Simulation summary

PBE0 run on Ba2LaRuO6 (R-3) (remark: not the ground state) finished: largest single-site spin moment (m_max) = 1.892 μ_B; vs experiment: Ba2LaRuO6 (P-1): ordered moment = 1.96 μB (powder, for Ru, neutron diffraction)